First-principles data

Crystal & Space group & System & Theory & Remark & Result & experiment \\
\hline
MoSi2-type Ni$_2$Ta & - & +2.25% equibiaxial strain in (100), other strain components zero & PBE+SOC & - & near-Fermi-level density of states (DOS, window half-width ≈ 0.2 eV) 0.496 states/eV per atom; mean carrier speed at the Fermi energy 3.740 10⁵ m/s & - \\
TiZrN$_2$O & Cm & +0.8% [100] uniaxial strain & DFT (PBEsol) & - & volume per atom 10.9 A^3/atom & - \\
VTiO$_4$ & Pmn2$_1$ & (001)-plane biaxial strain: +1% & DFT (PBEsol) & - & volume per atom 10.1 A^3/atom & - \\
Zr$_3$C & R$\bar{3}$c & - & DFT (PBE) & - & E$_f$ -0.45 eV per atom & - \\
Ge$_3$C & P3m1 & - & GFN1-xTB (tight binding) & - & volume per atom 18.4 A^3/atom & - \\
alpha-cristobalite SiO2 & P41212 & at 3 GPa & r2SCAN+rVV10 & - & hole effective mass (harmonic mean over directions) 1.937 m_e & - \\
AuS & F$\bar{4}$3m & - & PW91 & - & near-Fermi-level density of states (DOS, window half-width ≈ 0.2 eV) 0.831 states/eV per atom; mean carrier speed at the Fermi energy 5.164 10⁵ m/s; energy difference ΔE with respect to the wurtzite phase -3.62 meV/atom & - \\
Pd$_2$CaAs$_2$ & I4/mmm & - & MACE-MPA-0 (machine-learned potential) & - & E$_f$ -0.75 eV per atom & - \\
AuMn & Pm$\bar{3}$m & +0.5% [001] uniaxial strain & DFT-LDA & - & volume per atom 15.0 A^3/atom & - \\
ordered Hf$_{0.5}$Ti$_{0.5}$O$_2$ & Pc & - & r2SCAN meta-GGA & - & volume per atom 10.7 A^3/atom & - \\
Co$_2$FeSi & Fm$\bar{3}$m & +1% equibiaxial strain in (001), other strain components zero & DFT (PBEsol) & - & avg. NN distance r$_{NN}$ 2.426 Å; shortest Si nearest-neighbour distance 2.426 Å; longest center-to-vertex distance in the Si coordination polyhedron 2.426 Å & - \\
ScYO$_3$ & Pnma & (001)-plane biaxial strain: +4.5% & DFT (PBE) & - & volume per atom 13.2 A^3/atom & - \\
TiKRbCl$_6$ & F$\bar{4}$3m & +0.5% [001] uniaxial strain & DFT (PBEsol) & - & total energy per atom referenced to zero strain 0.003 meV/atom; uniaxial normal stress (compression negative) 0.071 GPa & - \\
HgZnSeTe & P3m1 & keeping the CdHgSeTe lattice & HSE06 hybrid DFT & - & calculated minimum direct energy gap 0.388 eV & - \\
ordered W$_{0.5}$Mo$_{0.5}$O$_3$ & P4mm & (001)-plane biaxial strain: -2.4% & DFT (PBEsol) & - & total energy per atom referenced to zero strain 21.18 meV/atom; half-trace of the in-plane stress tensor (compression negative) -9.598 GPa & - \\
Al$_4$In$_2$PAs$_5$ & P3m1 & - & PET-OMat-S (machine-learned potential) & - & E$_f$ -0.14 eV per atom & - \\
CuZrSi$_2$ & P4/nmm & - & r2SCAN meta-GGA & - & near-Fermi-level density of states (DOS, window half-width ≈ 0.2 eV) 0.370 states/eV per atom & - \\
Ta4CrC5 & R-3m & -0.5% biaxial strain in the (10-10) plane & DFT (PBEsol) & - & near-Fermi-level density of states (DOS, window half-width ≈ 0.2 eV) 0.361 states/eV per atom; spin polarization near E$_F$ 15.18 %; largest local magnetic moment (spin contribution) 1.705 μ_B; total energy per atom referenced to zero strain 1.097 meV/atom; half-trace of the in-plane stress tensor (compression negative) -3.263 GPa & - \\
ordered Sb$_2$S$_{1.5}$Se$_{1.5}$ & - & two-dimensional crystal & HSE06 hybrid DFT & - & calculated minimum direct energy gap 1.797 eV & - \\
D03-ordered AlFe$_3$ & - & - & MEAM (force field) & - & volume per atom 11.9 A^3/atom & - \\
NbP & P-6m2 & - & r2SCAN meta-GGA & doubtful: it includes the strain energy of another functional's geometry & E − E(I41md) 5.98 meV/atom & - \\
ZnInSiN$_3$ & Cc & - & DFT (PBEsol) & - & electron band mass 0.23 m_e & - \\
ordered SbTe$_{0.5}$Se$_{0.5}$ & P3m1 & - & HSEsol & doubtful: the step to a band edge, which was taken from another method's bands, may not hold here & calculated E$_g$ 0.25 eV & - \\
Ni$_2$PdFe$_3$ & C2/m & (001)-plane biaxial strain: -1% & PET-OMat-S (machine-learned potential) & - & total energy per atom referenced to zero strain 2.143 meV/atom; half-trace of the in-plane stress tensor (compression negative) -2.834 GPa & - \\
TeMoO$_6$ & P4/mbm & at p = 10 GPa & r2SCAN meta-GGA & - & a 5.090 Å; lattice constant c 7.459 Å; density ρ 5.493 g/cm³; avg. NN distance r$_{NN}$ 1.871 Å; shortest Te nearest-neighbour distance 1.864 Å; longest center-to-vertex distance in the Te coordination polyhedron 1.877 Å & - \\
ordered WSe$_{1.5}$S$_{0.5}$ & - & two-dimensional crystal, both in-plane lattice constants changed by +2% & DFT (PBE) & - & total energy per atom referenced to zero strain 11.22 meV/atom; mean in-plane 2D stress (positive = tensile) 2.771 N/m & - \\
SnZnO$_2$ & P4/nmm & at p = 16 GPa & rev-vdW-DF2 & doubtful: the gap is so narrow that the bands may be inverted & hole effective mass (harmonic mean over directions) 1.207 m_e & - \\
Y2Bi2PCl & P3m1 & - & r2SCAN+D3(BJ) & - & volume per atom 28.9 A^3/atom & - \\
Zn$_4$RbAs$_3$ & P4/mmm & +1.6% [110] uniaxial strain & TPSS & doubtful: so small a gap may close between the k-points & calculated E$_g$ 0.02 eV & unstrained Zn4RbAs3 (P4/mmm): band gap 0.58 eV (polycrystal, Arrhenius fit of intrinsic resistivity above 595 K) \\
Ti$_2$LaNaO$_6$ & P4/mmm & - & MACE-MPA-0 (machine-learned potential) & - & bulk modulus 189 GPa & - \\
HfPbBa$_2$O$_6$ & P4/mmm & - & DFT (PBE) & without LO-TO splitting & maximum zone-center phonon frequency (no LO-TO splitting) 699 cm-1 & - \\
AlGa$_2$PAs$_2$ & Pm & - & PBE+D3(BJ) & - & hole effective mass (harmonic mean over directions) 0.162 m_e & - \\